formula & space group & case & observed & method & remark & result \\
\hline
rhombohedral Ni$_{4}$Pd$_{2}$Pt & R3m & spins ferromagnetic & - & TM & doubtful: it includes the strain energy of another functional's geometry & energy of formation 0.04 eV/atom \\
orthorhombic Cu$_{5}$Rh$_{2}$Ni & Pmmm & - & - & SG4 & - & density of states within about 0.2 eV of the Fermi level 1.112 states/eV per atom \\
orthorhombic AlPt$_{3}$ & Cmmm & - & AlPt3 (P4/mbm): formation enthalpy = -280 kJ/mol (quoted from the de Boer 1988 and Pretorius 1991 compilations) & optB88-vdW & doubtful: it includes the strain energy of another functional's geometry & energy of formation -0.58 eV/atom \\
tetragonal IrVCaGe$_{2}$ & I$\bar{4}$m2 & - & - & SevenNet-l3i5 (machine-learned potential) & - & elastic constant C44 34.44 GPa; Poisson's ratio (Hill average) 0.335; longitudinal speed of sound in a polycrystal 4.135 km/s; transverse speed of sound in a polycrystal 2.058 km/s; elastic Debye temperature 259.9 K \\